First-principles data

hexagonal Sc2Zr3Si3 (P63/mcm, No. 193) by DFT (PBE) => cell volume per atom 19 Å^3/atom
orthorhombic Cs3AuTe (Cmc21, No. 36) by DFT (PBE) => cell volume per atom 56 Å^3/atom
tetragonal HfW7Os2 (P4/mmm, No. 123) by r2SCAN meta-GGA => cell volume per atom 16 Å^3/atom
orthorhombic Ni2Rh (Immm, No. 71) by DFT (PBE) => cell volume per atom 12 Å^3/atom
rhombohedral Ca4MnO5 (R-3m, No. 166) by r2SCAN+U => cell volume per atom 13 Å^3/atom
orthorhombic YFeO3 (Pnma) by r2SCAN meta-GGA => cell volume per atom 11 Å^3/atom; vs measured: volume = 11.19 Å³/atom (diffraction)
rhombohedral Ba2BiScO6 (R-3, No. 148), NM calculation by DFT (PBE) => cell volume per atom 15 Å^3/atom
tetragonal CePt2Si2 (P4/nmm, No. 129) by r2SCAN meta-GGA => cell volume per atom 18 Å^3/atom
LiMnF3 (R3c) by r2SCAN+U => cell volume per atom 11 Å^3/atom
tetragonal NaRuSb (P4/nmm, No. 129), NM calculation by r2SCAN meta-GGA => cell volume per atom 22 Å^3/atom
orthorhombic ZrCoH3 (Cmcm, No. 63) by r2SCAN+rVV10 => cell volume per atom 8 Å^3/atom
hexagonal CsMgI3 (P63/mmc, No. 194) by r2SCAN+rVV10 => cell volume per atom 40 Å^3/atom